Cu₄CdSrO₆ (space group Pmm2, no. 25) (+1.2% (001) biaxial strain) was studied in rMS-RPBEl, where its density of states within about 0.4 eV of the Fermi level equals 0.295 states/eV per atom. Within DFT-PBEsol, AlOsO₄ (space group P2₁/c, no. 14) is found to have a lowest optical phonon at the zone centre (negative if imaginary) of 160.0 cm⁻¹. Within DFT-PBEsol, Cu₂NaPSe₂S₂ (space group Fmm2, no. 42) is found to have a formation energy of -0.41 eV/atom. Rh₆Y₂BC (space group Fm3̄m, no. 225) was studied in HISS, where its volume equals 14.1 Å³/atom. Within PET-OMat-S (machine-learned potential), Ag₅Zr (space group Cmmm, no. 65) (remark: without LO-TO splitting) is found to have a highest zone-center phonon frequency of 165 cm-1. Zn₅Mg₂O₇ (space group R3m, no. 160) was studied in DFT-HSE06, where its calculated band gap equals 2.79 eV. Within HSE06+D3(BJ), Sc₃BrCl₂I₆ (space group Cm, no. 8) is found to have a bulk modulus of 9 GPa. silver metaborate (space group C2/m, no. 12) was studied in evGW@r2SCAN, where its calculated band gap equals 4.28 eV. ordered Cd₀.₅Mg₀.₅Se (space group Pmc2₁, no. 26) was studied in SG4, where its formation energy equals -0.84 eV/atom. TlCsO₂ (space group R3̄m, no. 166) (-2.25% (0001) biaxial strain) was studied in DFT-PBEsol, where its energy relative to the unstrained cell equals 10.84 meV/atom and its mean in-plane stress, positive in tension equals -4.236 GPa. Within DFT (LDA), Zn₅Co (space group R32, no. 155) is found to have a density of states within about 0.2 eV of the Fermi level of 0.436 states/eV per atom. Within DFT-HSE06, Zn₃Cd₂S₄Se (space group I4̄m2, no. 119) is found to have a formation energy of -0.87 eV/atom. Tl₂YLaTe₃S (space group Pm, no. 6) was studied in DSH, where its calculated band gap equals 1.74 eV. Within HSEsol, zirconium diselenide (space group R3̄m, no. 166) ((0001) biaxial strain, ε_∥ = +1.5%, ε_⊥ = 0) is found to have a calculated band gap of 1.08 eV. In experiments on unstrained ZrSe2 (1T, P-3m1), the band gap is 1.1 eV. strontium metavanadate (space group C2/m, no. 12) (+1.6% (010) biaxial strain) was studied in DFT-r2SCAN, where its volume equals 13.5 Å³/atom. Experimentally, unstrained SrV2O6 (Pnma) has a volume of 12.49 Å³/atom (diffraction). PtIrMoW (space group Pmmm, no. 47) was studied in HSE12 (remark: without LO-TO splitting), where its highest zone-center phonon frequency equals 202 cm-1. Pb4Cd2SeS3Te2 (space group Cm) was studied in DFT-PBEsol, where its shear modulus (Hill average) equals 21.45 GPa, its Young's modulus (Hill average) equals 57.25 GPa, its highest zone-centre vibration of the computed cell equals 209.9 cm⁻¹, its energy of mixing from Pb2CdSe2Te and Pb2CdS2Te in the P3m1 structure equals 4.183 meV/atom, its Poisson's ratio (Hill average) equals 0.335 and its longitudinal speed of sound in a polycrystal equals 3.333 km/s. BaP (space group P6̄2m, no. 189) was studied in DFT-HSE06, where its calculated smallest direct gap equals 1.338 eV. CsGeSbCl₆ (space group P312, no. 149) (keeping the CsGeSbBr₆ lattice) was studied in DFT-PBEsol, where its calculated smallest direct gap equals 2.732 eV. Within DFT-PBEsol, SiO2 (space group P6322) is found to have a volume of 15.9 Å³/atom. Experimentally, SiO2 (P3221) has a volume of 12.55 Å³/atom (diffraction). Within DFT-HSE06, Ge2N2O (space group Cmc21) is found to have a calculated band gap of 4.43 eV. Within SCAN+rVV10, In₂Au₂TeSe₃ (space group C2, no. 5) is found to have a mean electron effective mass of 0.28 m_e. CaHOF (space group R3m, no. 160) (+1.6% (0001) biaxial strain) was studied in vdW-DF3-opt2, where its volume equals 13.8 Å³/atom. CrB₃ (space group R3̄m, no. 166) (keeping the ReB₃ lattice) was studied in DFT-r2SCAN (remark: without LO-TO splitting), where its highest zone-center phonon frequency equals 923 cm-1.